DFT results

MgNiPtZn [F-43m] | SCAN (remark: doubtful: the cells may be in different spin or electronic states, so their differences needn't come from the stated change) | density of states within about 0.2 eV of the Fermi level: 0.433 states/eV per atom | mean Fermi velocity: 5.559 10⁵ m/s
AlCuRu [Cmcm, No. 63] | r2SCAN+rVV10 | density of states within about 0.2 eV of the Fermi level: 0.712 states/eV per atom
AgV₂ [Fmmm, No. 69] | rev-vdW-DF2 | density of states within about 0.2 eV of the Fermi level: 0.940 states/eV per atom | mean Fermi velocity: 2.749 10⁵ m/s
PdFe₄Cr [F-43m, No. 216] | PBEsol (remark: doubtful) | density of states within about 0.2 eV of the Fermi level: 0.742 states/eV per atom | spin polarisation near the Fermi level: -6.25 % | shear modulus (Hill average): 115.4 GPa | Young's modulus (Hill average): 286.9 GPa | elastic constant C11: 314.6 GPa | elastic constant C12: 121.7 GPa
ordered ZrS₀.₅Se₀.₅Te [Pm, No. 6] | r2SCAN+D3(BJ) | density of states within about 0.2 eV of the Fermi level: 0.110 states/eV per atom
Sn₈AgIn [C222, No. 21] | vdW-DF-cx | density of states within about 0.2 eV of the Fermi level: 0.490 states/eV per atom
InB₄N₃As₂ [R3m, No. 160] | HSE06 | density of states within about 0.2 eV of the Fermi level: 0.026 states/eV per atom
GaScY [P4/nmm, No. 129] | HSE06 | density of states within about 0.2 eV of the Fermi level: 0.732 states/eV per atom | shear modulus (Hill average): 41.02 GPa | Young's modulus (Hill average): 101.9 GPa | elastic constant C11: 93.70 GPa | elastic constant C12: 61.51 GPa | elastic constant C13: 35.04 GPa
TiVSiC₃ [P3m1, No. 156], +3.6% shear strain between [11-20] and [1-100] | vdW-DF3-opt1 | density of states within about 0.2 eV of the Fermi level: 0.435 states/eV per atom
HfS [P6₃/mmc, No. 194], on the lattice of TiS | AM05 | density of states within about 0.2 eV of the Fermi level: 0.408 states/eV per atom | mean Fermi velocity: 4.598 10⁵ m/s
Ga₂AuLa [R-3m, No. 166] | vdW-DF2 | density of states within about 0.2 eV of the Fermi level: 0.554 states/eV per atom | mean Fermi velocity: 5.015 10⁵ m/s | Drude plasma energy (mean over directions): 4.069 eV | Drude plasma energy (in the basal plane): 4.257 eV | Drude plasma energy (along c): 3.663 eV | resistivity times mean free path, ρλ (mean over directions): 16.45 10⁻¹⁶ Ω m²
Cu3Au-type Mn₃Ge, -2.4% uniaxial strain along [001] | r2SCAN+SOC | density of states within about 0.2 eV of the Fermi level: 0.612 states/eV per atom | largest spin moment on one atom: 3.186 μB | largest orbital moment on one atom, in size: 0.003 μB; vs observed: unstrained Mn3Ge (Pm-3m): ordered moment 0.87 μB (powder, for Mn, saturation magnetisation per Mn)
Re₃Nb₂ [C2/m, No. 12] | HSE06 | density of states within about 0.2 eV of the Fermi level: 0.565 states/eV per atom
AgAuScY [P4mm, No. 99] | PBEsol | density of states within about 0.2 eV of the Fermi level: 0.741 states/eV per atom | mean Fermi velocity: 4.284 10⁵ m/s | shear modulus (Hill average): 36.12 GPa | Young's modulus (Hill average): 95.98 GPa | elastic constant C11: 132.0 GPa | elastic constant C12: 68.31 GPa
Ga₂NAs [P3m1, No. 156], -1% biaxial strain in the (0001) plane | LDA | density of states within about 0.2 eV of the Fermi level: 0.138 states/eV per atom | energy relative to the unstrained cell: 2.264 meV/atom | mean in-plane stress, positive in tension: -2.194 GPa
RuCu4Al5 [P4/m] | OFR2 | density of states within about 0.2 eV of the Fermi level: 0.211 states/eV per atom
ZnMoNb₂ [P4/mmm, No. 123], -2.25% uniaxial strain along [110], other dimensions held | PBEsol+SOC | density of states within about 0.2 eV of the Fermi level: 0.492 states/eV per atom
Li3BiTe4 [Cmmm] | LDA | density of states within about 0.2 eV of the Fermi level: 0.212 states/eV per atom
InPd₂Ta [P4/mmm, No. 123] | HSE06 | density of states within about 0.2 eV of the Fermi level: 0.567 states/eV per atom | mean Fermi velocity: 5.600 10⁵ m/s | shear modulus (Hill average): 51.15 GPa | Young's modulus (Hill average): 139.2 GPa | elastic constant C11: 198.8 GPa | elastic constant C12: 147.9 GPa
ZnBa₂ [Amm2, No. 38] | r2SCAN | density of states within about 0.2 eV of the Fermi level: 0.893 states/eV per atom | mean Fermi velocity: 3.320 10⁵ m/s | Drude plasma energy (mean over directions): 2.490 eV | resistivity times mean free path, ρλ (mean over directions): 29.13 10⁻¹⁶ Ω m²
ordered BaMg₀.₅Cd₁.₅Ge₂ [C222, No. 21], -1% biaxial strain in the (001) plane | vdW-DF-C09 (remark: doubtful) | density of states within about 0.2 eV of the Fermi level: 0.299 states/eV per atom
InZnAgAu [F-43m, No. 216] | r2SCAN+SOC | density of states within about 0.2 eV of the Fermi level: 0.192 states/eV per atom | mean Fermi velocity: 14.71 10⁵ m/s
ordered W₀.₅Mo₀.₅Pt [Cmmm, No. 65] | OFR2 | density of states within about 0.2 eV of the Fermi level: 0.789 states/eV per atom | mean Fermi velocity: 3.880 10⁵ m/s
FeMn₅ [P-62m, No. 189], +2.25% shear strain between [11-20] and [1-100] | LDA | density of states within about 0.2 eV of the Fermi level: 1.244 states/eV per atom